monoclinic hafnium tetrachloride (space group P2/c) by PBE0 => theoretical band gap 6.0 eV
Lu2InAl2As (space group Amm2) by DFT-PBE => theoretical band gap 0.0 eV
(100)-oriented orthorhombic Ag₃Sn surface (space group Pmmn), 4.8 Å film by revPBE => theoretical band gap 0.0 eV; vs observed: bulk Ag3Sn (Pmmn): band gap 0 eV (a metal, no gap)
monoclinic NbWS₄ (space group Pm), two-dimensional structure, 4 layers by optB88-vdW => theoretical band gap 0.0 eV
orthorhombic aluminium niobate (space group Cmmm) by DFT-PBE => theoretical band gap 1.4 eV
monoclinic AlInPAs (space group Cm) by PBE0@PBE => theoretical band gap 2.4 eV
SnGePCl (space group Pmn21), sheet, 1 layer by PBE+D2 => theoretical band gap 1.1 eV
rhombohedral bismuth(III) selenide by PBE+D3(BJ) (remark: doubtful: the gap is so narrow that the bands may be crossed or inverted) => theoretical band gap 0.1 eV; vs observed: band gap 0.2 eV (trigonal layered, optical measurement)